anatase-type SnO2 in I41/amd was studied in PBE, where its cell volume per atom equals 14.2 Å^3/atom. When SnO2 (P42/mnm) is measured, the volume is 11.92 Å³/atom (diffraction). tetragonal ScGaAlN3 in I4mm, No. 107 was studied in MS2, where its cell volume per atom equals 9.8 Å^3/atom. Within rev-vdW-DF2, hexagonal GeSnSeTe in P-6m2, No. 187 is found to have a cell volume per atom of 34.0 Å^3/atom. InAlO3 in R3c was studied in PET-OMAD-S+D3(BJ) (machine-learned potential), where its cell volume per atom equals 10.0 Å^3/atom. Within GFN1-xTB (tight binding), Ga2InN3 in R3 (-0.8% uniaxial strain along [0001]) is found to have a cell volume per atom of 14.2 Å^3/atom. Mn3FeF8 in P2/m was studied in AM05, where its cell volume per atom equals 12.4 Å^3/atom. Within r2SCAN, monoclinic nickel tungstate (NiWO4) in P2/c, No. 13 (remark: not the ground state) is found to have a cell volume per atom of 10.6 Å^3/atom. As measured, it has a volume of 10.65 Å³/atom (diffraction). monoclinic KSrFe4As4 in C2/m, No. 12 (-0.5% [001] uniaxial strain) was studied in PBE, where its cell volume per atom equals 19.1 Å^3/atom. L12-ordered Au3Cu ((001)-plane biaxial strain: +1%) was studied in PBE, where its cell volume per atom equals 16.6 Å^3/atom. As measured, unstrained Au3Cu (Pm-3m) has a volume of 17.07 Å³/atom (diffraction). Within PBEsol, Ba2ZrHfO6 in P4/mmm is found to have a cell volume per atom of 14.5 Å^3/atom. Within PET-OMat-S (machine-learned potential), GaPO4 in Pnma is found to have a cell volume per atom of 11.0 Å^3/atom. As measured, GaPO4 (P3121) has a volume of 12.74 Å³/atom (293 K, diffraction). trigonal TiYAl2O6 in P-3m1, No. 164 was studied in PBE, where its cell volume per atom equals 11.1 Å^3/atom. Within PET-OMAD-S (machine-learned potential), trigonal Li13Sn5 in P-3m1, No. 164 (-0.8% [1-100] uniaxial strain) is found to have a cell volume per atom of 17.4 Å^3/atom. Experiment gives unstrained Li13Sn5 (P-3m1) a volume of 18.20 Å³/atom (diffraction). Within non-SCC DFTB (tight binding), orthorhombic tridymite (silica) in C2221, No. 20 ((001)-plane biaxial strain: +1%) is found to have a cell volume per atom of 14.2 Å^3/atom. Experimentally, unstrained SiO2 (C2221) has a volume of 15.08 Å³/atom (diffraction). trigonal iridium ditelluride (IrTe2) in P-3m1, No. 164 ((11-20)-plane biaxial strain: +1.5%) was studied in PBE+D3(BJ), where its cell volume per atom equals 24.1 Å^3/atom. Experiment gives unstrained IrTe2 (C2) a volume of 23.77 Å³/atom (100 K, diffraction). Within MEAM (force field), fcc rhodium metal (at 10 gigapascals) is found to have a cell volume per atom of 13.3 Å^3/atom. Experimentally, Rh (Fm-3m) at ambient pressure has a volume of 13.75 Å³/atom (diffraction).